DFT results

compound, space group, case, expt., theory, result
w-BN, P63mc, -, "BN (hexagonal (layered), P63/mmc): smallest direct gap = 6.42 eV (film, 300 K, photocurrent excitation spectroscopy)", MS2, calculated Eg^dir 9.055 eV
RuCo, "Pm, monoclinic", "ε_biax = +1.5% in the (001) plane, all other strains zero", -, LDA, electronic density of states near the Fermi level (within about 0.2 eV) 1.440 states/eV per atom; spin polarisation in the vicinity of the Fermi level -6.67 %; maximum spin magnetic moment on a single atom 1.292 Bohr magnetons
Zn3HgSTe3, P3m1, -, -, PET-OMat-S (machine-learned potential), arithmetic mean of the Voigt and Reuss shear moduli 17.41 GPa; Hill-averaged Young's modulus 45.95 GPa; c11 61.85 GPa; c12 31.83 GPa; c13 27.87 GPa; c33 85.57 GPa
ordered Sn0.25Ge0.25Si0.5O2, "Immm, orthorhombic", -, -, PBE, enthalpy of formation -1.97 eV per atom
ordered Ge0.5Si2.5N4, "R-3m, rhombohedral", -, -, GFN1-xTB (tight binding), c33 484.6 GPa; c44 161.3 GPa
CaCl2-type calcium bromide, "Pnnm, orthorhombic", +0.5% uniaxial deformation along [010], "CaBr2 (Pnnm): a = 6.584, b = 6.871, c = 4.342 Å (diffraction, on the paper's own axes); unstrained CaBr2 (Pnnm): density = 3.35 g/cm³ (298 K)", PBEsol, a-axis length 6.485 angstrom; b lattice parameter 6.885 angstrom; unit-cell edge length c 4.296 angstrom; calculated density 3.461 g/cc; average distance from each atom to its closest neighbor 2.870 angstrom; shortest bond length from Ca to its first coordination sphere 2.870 angstrom
C, Fd-3m, -, "smallest direct gap = 7.3 eV (diamond, Γ25'v to Γ15c)", PBEsol0, calculated Eg^dir 7.786 eV
WNbS2Se2, "P3m1, trigonal", -, -, GFN1-xTB (tight binding), lowest zone-center optical phonon frequency (negative if imaginary) 15.03 cm-1
ordered InP0.75As0.25, "Cm, monoclinic", -, -, SCAN, CBM effective mass 0.03 m0
La2PtSnO6, R-3, -, -, PBEsol, average volume per atom 13.6 Å^3/atom
ordered Mg0.5Zn0.5O, "R3m, rhombohedral", +1.2% uniaxial deformation along [11-20], -, PBE, "strain energy per atom 0.596 meV/atom; σ (uniaxial, tension positive) 1.391 GPa"
YScInN3, "Cm, monoclinic", -, -, PET-OMat-S (machine-learned potential), average volume per atom 13.2 Å^3/atom
MoOs2Al, "Fm-3m, cubic", -, -, PBEsol, lowest zone-center optical phonon frequency (negative if imaginary) 178.2 cm-1
La2MnAlO6, "P4/mmm, tetragonal", pressurized to 5 GPa, -, PBE, average volume per atom 11.2 Å^3/atom
LaInOTe, R3m, -, -, MACE-MPA-0 (machine-learned potential), bulk modulus B 54 GPa
Si4Ge3C, "P-43m, cubic", -, -, PET-OMAD-S (machine-learned potential), enthalpy of formation 0.16 eV per atom